Computed values

crystal  symmetry  measured  functional  result
BaCdPF  P4/nmm, no. 129  -  r²SCAN+rVV10  bulk modulus 56 GPa
ZrIrAl5  P4/mmm  -  r²SCAN  computed band gap 0.00 eV
intermetallic CoRu$_7$  P-6m2, no. 187  -  r²SCAN  bulk modulus 314 GPa
CuCrSnSe$_4$ (copper chromium tin selenide)  Imma, no. 74  -  r²SCAN  formation energy -0.58 eV/atom
D019 Fe3Sn  P63/mmc  ordered moment 2.2 μB (for Fe, saturation magnetisation), saturation magnetisation 1.48 T (300 K)  r²SCAN  largest atomic moment 2.78 μB; magnetisation 1.64 T; size of the spin polarisation at Fermi level 32 %; lead of parallel spins over the best other order 48.6 meV per magnetic atom
CuC$_6$H$_{10}$O$_4$N$_2$·2H$_2$O  P2$_1$, no. 4  -  HSE  mean altermagnetic splitting in HSE06 0.0241 eV